Simulation summary

| crystal | symmetry | experiment | functional | result |
|---|---|---|---|---|
| Ti₂VO₅ | Cc, monoclinic | - | r2SCANh | calculated energy gap 1.03 eV |
| byströmite (MgSb₂O₆) | - | optical gap 4.3 eV (powder, optical) | evGW0 | calculated energy gap 4.18 eV |
| Zr₄C₃ | C2/m, monoclinic | - | DFT (r2SCAN) | density 6.38 g/cm³; energy relative to competing phases 116 meV per atom; cohesive energy (E_coh) 7.33 eV atom⁻¹; Fermi-level density of states 0.32 per eV per atom |
| MnCo₂Ni₈ | C2/m, monoclinic | - | DFT (r2SCAN) | elongation of the Wulff shape 1.004; Wulff shape flatness 1.01; area-weighted mean surface energy from the Wulff construction 2.25 J m-2; E_form (5 nm NP) 0.138 eV atom⁻¹; sphericity of the Wulff shape 0.92 |